At the r2SCAN+rVV10 level, melilite-type Ba2MgGe2O7 shows a shear modulus of 37 GPa and a Young's modulus of 97 GPa. At the r²SCAN level, the (10-14) surface of Ta7Co6 in R-3m shows a surface energy of 3.0 J/m². At the the study of a defect (r2SCAN, against HSE06's band edges) level, an interstitial silver atom in CaMgTi2O6 in R3 shows a defect's formation energy in mid-gap, under the growth that favours it of 3.81 eV and an interstitial's formation energy in mid-gap, from its element of 3.81 eV. Measurements on YbB12 (Fm-3m) find a bulk modulus of 201.5 GPa (single crystal, 0 K, ultrasonic pulse-echo). According to DFT-LDA, YbB12 in Fm-3m has a bulk modulus of 227 GPa. According to r2SCAN+rVV10, a (110)-oriented surface of lead-tin yellow type I (Pb2SnO4) in P42/mbc has an ionization energy of 5.0 eV. According to r²SCAN, a (113)-oriented surface of Cu15CdGa4 in P4/mmm has a work function of 4.6 eV. At the r²SCAN level, a (10-10)-oriented surface of Th3InC2 in P63/mmc shows a work function of 3.0 eV. At the r²SCAN level, Ca4Mg3 in R-3 shows a magnetic moment of 0.0 μB per atom.